Calculated properties

When Al1 Cd1 Sb1 Se1 (#160) is calculated with r²SCAN, the bulk modulus B is 53 GPa.
We ran r²SCAN on As2 C3 Zr5 (#166) and found that its bulk modulus B is 180 GPa.
We ran r2SCAN+U on spinel magnesium ferrite and found that its bulk modulus B is 174 GPa. Measurements on it find a bulk modulus of 182 GPa (inverse spinel, powder).
We ran r2SCAN+U on CaMg14MnO16 (P4/mmm) and found that its bulk modulus B is 161 GPa.
We ran r²SCAN on Cu10 Sr1 Y1 (#47) and found that its bulk modulus B is 105 GPa.
We ran r2SCAN+rVV10 on silver gallate (#33) and found that its bulk modulus B is 93 GPa. Experimentally, AgGaO2 (delafossite, R-3m) has a bulk modulus of 172 GPa (powder, high-pressure X-ray diffraction).
We ran r²SCAN on In3 Mg1 Sc4 (#139) and found that its bulk modulus B is 68 GPa.
We ran r2SCAN+rVV10 on indium sulphide (#109) and found that its bulk modulus B is 21 GPa. Experimentally, In2S3 (I41/amd) has a bulk modulus of 63 GPa (powder, high-pressure X-ray diffraction).
When FeB-type YPt (Pnma) is calculated with r²SCAN, the bulk modulus B is 111 GPa.
We ran r²SCAN on HfCu4Be (R3m) and found that its bulk modulus B is 161 GPa.
We ran r²SCAN on Ge1 Ni3 Y4 (#6) and found that its bulk modulus B is 81 GPa.
We ran r²SCAN on Cu1 In1 S4 Zn2 (#82) and found that its bulk modulus B is 76 GPa.
We ran r2SCAN+rVV10 on Tb3Ni13B2 (P6/mmm) and found that its bulk modulus B is 177 GPa.
We ran r²SCAN on Al5 Se8 (#216) and found that its bulk modulus B is 58 GPa.
We ran r2SCAN+U on NaCuO (I4/mmm) and found that its bulk modulus B is 53 GPa.
When SrInAs (P4/nmm) is calculated with r2SCAN+rVV10, the bulk modulus B is 37 GPa.